Simulation summary

| formula | space group | case | theory | theoretical energy gap [eV] | observed |
|---|---|---|---|---|---|
| Ra2LaSbO6 | R-3 | +1.5% axial strain in the [11-20] direction | OFR2 | 4.00 | - |
| SrLa | P-3m1 | on the lattice of CaLa | LDA (VWN) | 0.00 | - |
| Li2RuCl6 | R-3 | - | rVV10 | 0.00 | - |
| Fr3TeSe | P-6 | - | HSE06 | 2.07 | - |
| CdY3C | Pm-3m | - | HISS | 0.00 | - |
| HfTiSe2Te2 | Pm | +1.5% biaxial strain in the (100) plane | HSE06+D3(BJ) | 0.00 | - |
| CuZn2Al | I-4m2 | - | PBEsol | 0.00 | - |
| TiSe2Br2 | C2/m | lattice fixed to that of ZrSe2Br2 | rVV10 | 0.65 | - |
| Cs2BaZn2Se3S | Cm | - | HSE06 | 2.59 | - |
| In5As3Sb2 | R3m | - | HISS | 0.15 | InAs0.6Sb0.4 (random alloy without CuPt ordering, F-43m): band gap 0.12 eV (film, 13 K, photoluminescence) |
| BiP3 | R3 | - | PBE0 | 1.73 | - |
| LiFe2IO6 | R3 | - | WC | 0.86 | - |
| Ga2AlBN4 | P-42m | under +1.5% shear between [100] and [001] | DSH | 4.69 | - |
| ZnLa2 | C2/c | lattice fixed to that of MgLa2 | HISS+SOC | 0.00 | - |
| Al2Te3Se2 | Cm | - | r2SCANh | 1.79 | - |
| zircon-type ZrSiO4 | - | (110) in-plane biaxial strain of +1.5% | r2SCAN | 5.15 | unstrained ZrSiO4 (body-centred tetragonal, I41/amd): band gap 6.5 eV (approximate experimental value) |
| MgAu3 | I4/mmm | - | PBEsol+SOC | 0.00 | - |
| In2Ga3BP6 | Pmm2 | lattice fixed to that of In2Ga3BAs6 | HSE06 | 1.12 | - |
| NaAuO2 | Cmcm | - | HSE06 | 2.75 | - |
| ScCu2GaO4 | P-3m1 | +2.25% equibiaxial strain in (0001), other strain components zero | LDA | 0.85 | - |
| TiS | P63/mmc | uniaxial [1-100] strain of -3.6%, laterally clamped | WC | 0.00 | - |
| zinc-blende ZnSe | F-43m | +3% uniaxial strain along [111], other dimensions held | DSH | 2.61 | unstrained ZnSe (F-43m): band gap 2.6 eV (0 K) |
| BaAgZn2 | Fm-3m | lattice fixed to that of BaMgZn2 | HSE06 | 0.00 | - |
| GaBP2 | R3m | - | GW (G0W0 from r2SCAN) | 1.30 | - |
| Cs4BeAs2 | R-3m | - | LDA | 0.64 | - |
| Nb3Mo3Ge2Si | P-62m | - | PBEsol | 0.00 | - |
| Ag2SiTe3 | C2/c | - | AM05 | 0.00 | - |
| Y4Au3Li | P4/mmm | - | vdW-DF2 | 0.00 | - |
| La3SnO | Pm-3m | - | AM05 | 0.00 | - |
| ScRuCo2C | P4/mmm | +2% equibiaxial strain in (001), other strain components zero | TASK | 0.00 | - |
| Al2TeSe | R3m | - | GW (G0W0 from r2SCAN) | 2.03 | - |
| BaLa2S4 | Fd-3m | - | PBEsol | 2.36 | - |